{"formula": "trigonal HfZrNbN3", "sg": "P3m1", "case": "+2.4% (0001) biaxial strain", "xc": "PET-OMat-S (machine-learned potential)", "cell volume per atom [Å3/atom]": 11.9}
{"formula": "cubic LuY", "sg": "Pm-3m", "xc": "SevenNet-l3i5 (machine-learned potential)", "E_f [eV/atom]": 0.07}
{"formula": "wurtzite cadmium selenide", "sg": "P6_3mc", "case": "[0001] axis strained uniaxially by +3%", "xc": "MACE-MPA-0 (machine-learned potential)", "lowest optical phonon frequency at Γ (imaginary shown as negative) [cm^-1]": 36.36}
{"formula": "hexagonal silica (SiO2)", "sg": "P6_222", "case": "+1% (0001) biaxial strain", "xc": "Tersoff (force field)", "cell volume per atom [Å3/atom]": 14.4, "measured": "unstrained SiO2 (P6222): volume = 13.23 Å³/atom (diffraction)"}
{"formula": "trigonal WZrSeTe3", "sg": "P3m1", "case": "[1-100] axis strained uniaxially by -1.5%", "xc": "rev-vdW-DF2", "unit-cell edge length a [Å]": 3.620, "unit-cell parameter c [Å]": 13.81, "density [g/cm^3]": 7.725, "mean nearest-neighbour (NN) spacing [Å]": 2.744, "distance from tellurium to the closest atom in its first coordination shell [Å]": 2.747, "longest Te–neighbour distance in the first coordination sphere [Å]": 2.931}
{"formula": "tetragonal TiCu", "sg": "P4/nmm", "case": "-1.5% (001) biaxial strain", "xc": "EAM (force field)", "strain energy per atom [meV per atom]": 1.584, "half-trace of the in-plane stress tensor (compression negative) [GPa]": -1.112}
{"formula": "tetragonal NbPdGe", "sg": "P4/nmm", "case": "using the VPdGe cell parameters", "xc": "PBEsol", "electronic density of states near the Fermi level (within about 0.2 eV) [states/eV per atom]": 0.595}
{"formula": "monoclinic YSc6InN8", "sg": "C2/m", "case": "-1.5% (001) biaxial strain", "xc": "PET-OMAD-S (machine-learned potential)", "strain energy per atom [meV per atom]": 7.067, "half-trace of the in-plane stress tensor (compression negative) [GPa]": -6.617}